DFT results

Ga<sub>4</sub>Sr<sub>3</sub>O<sub>9</sub> (Cmm2) by HSE06 hybrid DFT -> volume per atom 15 Å3/atom
wurtz-kesterite SnZnLi<sub>2</sub>Se<sub>4</sub> by r2SCAN meta-GGA -> volume per atom 25 Å3/atom; vs experiment: volume 24.45 Å³/atom (296 K, diffraction)
Mg<sub>2</sub>CaF<sub>6</sub> (P4<sub>2</sub>/mnm) by r2SCAN meta-GGA -> volume per atom 12 Å3/atom
SnFe<sub>5</sub> (P-3m1) by r2SCAN meta-GGA -> volume per atom 13 Å3/atom